Computed values

Task: estimate the MACE-MPA-0 (machine-learned potential) result for rhombohedral Cd1 Cu2 O5 Zn2 (space group R3m, #160) (remark: without LO-TO splitting).
Answer: ω_max(Γ) 484 cm^-1

When unstrained PbTiO3 (tetragonal perovskite, P4mm) is measured, the highest zone-centre phonon is 626.8 cm⁻¹ (ceramic, 300 K, unpolarised Raman).
Task: estimate the PBEsol result for PbTiO3 (space group Amm2) (on the lattice of BaTiO3) (remark: without LO-TO splitting).
Answer: ω_max(Γ) 569 cm^-1

Task: estimate the PBE result for rhombohedral Pb2 S1 Se1 (space group R-3m, #166) ((0001)-plane biaxial strain: +4.5%, cell clamped out of plane) (remark: without LO-TO splitting).
Answer: ω_max(Γ) 161 cm^-1

Task: estimate the r2SCAN result for orthorhombic Ta1 W1 (space group Cmmm, #65) (remark: without LO-TO splitting).
Answer: ω_max(Γ) 196 cm^-1

Task: estimate the PBE result for LiNbO3-type MgSnO₃ (-1% [0001] uniaxial strain) (remark: doubtful; without LO-TO splitting).
Answer: ω_max(Γ) 618 cm^-1

Q: What does PBE give for dhcp Al (remark: without LO-TO splitting)?
A: The ω_max(Γ) is 314 cm^-1.

When InSe (γ (3R), R3m) is measured, the highest zone-centre phonon is 225 cm⁻¹ (single crystal, A1 nonpolar mode, Raman scattering).
Q: What does PET-MAD-S 1.6+D3(BJ) (machine-learned potential) give for monoclinic InSe (remark: without LO-TO splitting)?
A: The ω_max(Γ) is 227 cm^-1.

Q: What does PBE give for a sheet of WPI (-3% biaxial strain in its plane) (remark: without LO-TO splitting)?
A: The ω_max(Γ) is 296 cm^-1.